Zr2Ti2SnSb (I4mm) by DFT (PBEsol) (remark: without LO-TO splitting) → ω_max(Γ) 300 cm-1
Ni3C (R-3c), +2% biaxial strain in the (10-10) plane, other dimensions held by DFT (PBEsol) (remark: without LO-TO splitting) → ω_max(Γ) 685 cm-1
ZnBr3 (C2), in the unit cell of CdBr3 by HSE12 (remark: doubtful: it relaxed to a cell whose proportions differ from the given one's by over 8%; without LO-TO splitting) → ω_max(Γ) 218 cm-1
Tl2WCl6 (Fm-3m) by DFT (PBEsol) (remark: without LO-TO splitting) → ω_max(Γ) 353 cm-1
Ni6CoSb (P-6m2) by SevenNet-l3i5 (machine-learned potential) (remark: without LO-TO splitting) → ω_max(Γ) 280 cm-1
Y3Ir2Pd (P4/mmm) by MACE-MPA-0 (machine-learned potential) (remark: without LO-TO splitting) → ω_max(Γ) 179 cm-1
GaAl2PAs2 (Imm2) by DFT (r2SCAN) (remark: without LO-TO splitting) → ω_max(Γ) 430 cm-1
BeMg3STe3 (R3m) by DFT (r2SCAN) (remark: without LO-TO splitting) → ω_max(Γ) 414 cm-1
CaZrO3 (R3c) by PBEsol0 (remark: without LO-TO splitting) → ω_max(Γ) 796 cm-1
AgNiGaAl (P4mm) by SevenNet-l3i5 (machine-learned potential) (remark: without LO-TO splitting) → ω_max(Γ) 305 cm-1
InNbO3 (R3m) by MACE-MPA-0 (machine-learned potential) (remark: without LO-TO splitting) → ω_max(Γ) 543 cm-1
Sb2SSeTe (P2_1/m), +2% equibiaxial strain in (010) by MACE-MPA-0+D3(BJ) (machine-learned potential) (remark: without LO-TO splitting) → ω_max(Γ) 233 cm-1
Ag3Cd (Pm-3m) by HSE12 (remark: without LO-TO splitting) → ω_max(Γ) 148 cm-1
In5GaN6 (P2/m) by DFT (PBEsol) (remark: without LO-TO splitting) → ω_max(Γ) 571 cm-1
PdNiIn2 (Fm-3m) by DFT (r2SCAN) (remark: without LO-TO splitting) → ω_max(Γ) 157 cm-1
Mg3Pt2Au (P4/mmm), +0.75% biaxial strain in the (110) plane by PET-OMAD-S (machine-learned potential) (remark: without LO-TO splitting) → ω_max(Γ) 305 cm-1
Cu2CdSiSe2Te2 (Fmm2) by DFT (r2SCAN) (remark: without LO-TO splitting) → ω_max(Γ) 376 cm-1
V3Zn (Cmmm) by DFT (PBEsol) (remark: without LO-TO splitting) → ω_max(Γ) 276 cm-1
LaAu2Cu2 (I4/mmm) by hybrid DFT (HSE06) (remark: without LO-TO splitting) → ω_max(Γ) 164 cm-1
α-quartz GeO2 (P3121) by r2SCAN+D3(BJ) (remark: without LO-TO splitting) → ω_max(Γ) 943 cm-1 [expt.: highest zone-centre phonon 960 cm⁻¹ (Raman)]
Hf5Zn (P-62m) by hybrid DFT (HSE06) (remark: without LO-TO splitting) → ω_max(Γ) 157 cm-1
Ca3Sc2O6 (I4/mmm), under 6 GPa by DFT (r2SCAN) (remark: without LO-TO splitting) → ω_max(Γ) 752 cm-1
Ti3Co2Cu (P4/mmm), +3% equibiaxial strain in (001) by PET-OMat-S (machine-learned potential) (remark: without LO-TO splitting) → ω_max(Γ) 268 cm-1
CuAu-ordered CuInS2 (P-4m2), +2% equibiaxial strain in (100) by BEEF-vdW (remark: without LO-TO splitting) → ω_max(Γ) 271 cm-1 [expt.: unstrained CuInS2 (I-42d): highest zone-centre phonon 328 cm⁻¹ (infrared spectroscopy)]
LiZrRhGe (F-43m) by PET-MAD-S 1.6 (machine-learned potential) (remark: without LO-TO splitting) → ω_max(Γ) 355 cm-1
Cs6Au4BrCl (I4/mmm) by DFT (r2SCAN) (remark: without LO-TO splitting) → ω_max(Γ) 104 cm-1
CuBC4N4 (P-43m), -1.6% equibiaxial strain in (001) by DFT (PBEsol) (remark: without LO-TO splitting) → ω_max(Γ) 2269 cm-1
Mo4S3SeTe4 (P3m1), -1.6% equibiaxial strain in (0001) by r2SCAN+rVV10 (remark: without LO-TO splitting) → ω_max(Γ) 444 cm-1
AgHg2ScSe4 (I-42m), in the unit cell of AgHg2AlSe4 by SevenNet-l3i5 (machine-learned potential) (remark: without LO-TO splitting) → ω_max(Γ) 238 cm-1
Y3InN (Pm-3m) by PET-OMat-S (machine-learned potential) (remark: without LO-TO splitting) → ω_max(Γ) 401 cm-1
CsBrF6 (R-3m), +2.25% equibiaxial strain in (11-20) by DFT-LDA (remark: without LO-TO splitting) → ω_max(Γ) 551 cm-1 [expt.: unstrained CsBrF6 (R-3): highest zone-centre phonon 562 cm⁻¹ (powder, Raman)]
MgLaCu2Zn2 (P-3m1) by hybrid DFT (HSE06) (remark: without LO-TO splitting) → ω_max(Γ) 227 cm-1